rhombohedral CoNiO2 in R-3m (-2.4% isotropic strain within the (11-20) plane) was studied in GGA-PBE, where its volume equals 9.1 Å³ per atom.
NaLiIr2O4 in P2/m (+1.2% biaxial strain in the (010) plane) was studied in SevenNet-0 (machine-learned potential), where its volume equals 11.1 Å³ per atom.
Within GGA-PBE, tetragonal CdFe2O4 in I4_1/amd (-1% isotropic strain within the (001) plane) is found to have a magnetic moment of 0.00 μB per atom.
Ta3Ir3Ge2Si in P-6 was studied in GGA-PBE, where its density of states at the Fermi level equals 0.882 states/eV per atom.
fcc Ti was studied in GGA-PBE, where its density of states within about 0.4 eV of the Fermi level equals 1.691 states/eV per atom.
Within GGA-PBE, trigonal Al4ZrC4 in P-3m1 is found to have a computed band gap of 0.00 eV.
Within GGA-PBE, rhombohedral Mg6ZnO7 in R-3m (under uniaxial strain of +0.8% in the [0001] direction) is found to have a mean transverse strain of -0.130 %.
Within r²SCAN, rhombohedral BaCoV3O8 in R-3m is found to have a computed gap between filled and empty bands at the mesh's k-points, which can be wider than the band gap (0 if under 0.1 eV) of 0.29 eV.
Within PET-MAD-S 1.6 (machine-learned potential), tetragonal RuO2 in P4_2/mnm (at p = 1.5 GPa) is found to have a volume of 10.3 Å³ per atom. When RuO2 (P42/mnm) at ambient pressure is measured, the volume is 10.45 Å³/atom (diffraction).
Within PBE0, tetragonal ordered CsIn0.5Ga0.5Se2 in I-42m is found to have a computed smallest direct gap of 3.577 eV.
rhombohedral LiAsF6 in R-3 (with the lattice vectors of LiPF6) was studied in PBE+D3, where its computed band gap equals 5.48 eV.
Within AM05, NbZrCrN3 in I4mm (remark: not the ground state) is found to have a density of states within about 0.2 eV of the Fermi level of 0.384 states/eV per atom, a spin polarisation near the Fermi level of -2.18 % and a largest spin moment on one atom of 2.501 μB.
Within GGA-PBE, hexagonal BaHfS3 in P6_3/mmc (remark: doubtful: the gap is so narrow that the bands may be inverted) is found to have a hole mass (harmonic mean over directions) of 0.937 m_e.
monoclinic KBiTi2O6 in C2/m was studied in MACE-MPA-0 (machine-learned potential), where its formation energy equals -2.56 eV per atom.
trigonal LuYAl2O6 in P-3m1 was studied in SevenNet-l3i5 (machine-learned potential), where its volume equals 11.7 Å³ per atom.
cubic ScN (under uniaxial strain of -2.4% in the [110] direction) was studied in AM05, where its density of states within about 0.2 eV of the Fermi level equals 0.033 states/eV per atom, its energy relative to the unstrained cell equals 8.406 meV/atom and its uniaxial stress, positive in tension equals -10.07 GPa.
trigonal CoNi2Si6 in P-3m1 was studied in WC (remark: doubtful: it includes the strain energy of another functional's geometry), where its formation energy equals -0.49 eV per atom.
Within DFT-LDA, a sheet of Cr4S3OBr4 (+0.5% biaxial strain in its plane) is found to have a largest spin moment on one atom of 3.202 μB, an energy relative to the unstrained cell of 0.512 meV/atom and a mean in-plane stress, positive in tension of 0.650 N/m.
hexagonal CaHCl in P6_3/mmc was studied in SCAN, where its volume equals 17.0 Å³ per atom. Experiment gives CaHCl (P4/nmm) a volume of 16.96 Å³/atom (diffraction).
orthorhombic YNiGa4 in Cmcm was studied in GGA-PBE, where its largest spin moment on one atom equals 0.000 μB.
Sn2GeSeTe2 in P-3m1 was studied in SCAN, where its formation energy equals -0.20 eV per atom.
TiAl2 in Cmmm (+1.5% biaxial strain in the (001) plane) was studied in r²SCAN, where its density of states within about 0.2 eV of the Fermi level equals 0.421 states/eV per atom.
Within GGA-PBEsol, orthorhombic InGa2PAs2 in Imm2 (-3% isotropic strain within the (001) plane) is found to have an electron effective mass of 0.04 electron masses.
Within GGA-PBEsol, cubic ordered Mg0.5Cd0.5In2O4 in F-43m (under uniaxial strain of -3% in the [110] direction) (remark: doubtful) is found to have a hole mass (harmonic mean over directions) of 2.886 m_e.